Simulation summary

rock-salt ZnTe (Fm-3m) was studied in SevenNet-l3i5 (machine-learned potential), where its cell volume per atom equals 24.0 Å³ per atom. In the lab, ZnTe (F-43m) shows a volume of 28.08 Å³/atom (diffraction).